Computed values

SevenNet-0 (machine-learned potential) gives Zn2Si2P3Sb in C2, no. 5 a G_VRH of 20.29 GPa, an E_Hill of 55.37 GPa, an isotropic Poisson ratio (VRH) of 0.365, a v_L (polycrystal) of 4.923 km/s, a polycrystalline transverse sound velocity of 2.272 km/s and a Debye temperature Θ_D from the average sound velocity of 275.3 K.
MACE-MPA-0 (machine-learned potential) predicts that WPd9Au2 in I4/mmm, no. 139 has a mean atomic volume of 15.8 Å³ per atom.
r²SCAN+rVV10 gives W2TiS2Se4 in P3m1, no. 156 (uniaxially strained by -1.2% along [11-20]) a DOS within ~0.2 eV of E_F of 0.265 states/eV per atom.
PBEsol0 gives C5H3I2N in Fmm2, no. 42 (at 1 GPa) a calculated E_gap of 4.56 eV.
DFT (PBEsol) gives Fe2PtAgNi4 in P4/mmm, no. 123 a mean atomic volume of 12.1 Å³ per atom.
DFT (r2SCAN) gives Au2Al2S3Te in C2 a hole conductivity effective mass (directional harmonic mean) of 0.538 mₑ.
HSE06@PBE predicts that a sheet of InTe has a calculated E_gap of 2.07 eV.
PBEsol+SOC predicts that B19 TiAu in Pmma (-1.5% uniaxial strain along [010]) (remark: doubtful: the result may owe much to the strain of another method's geometry) has a largest atomic spin magnetic moment of 0.623 μB. As measured, unstrained TiAu (orthorhombic Pmma) has an ordered moment of 0.15 μB (for Ti, neutron diffraction).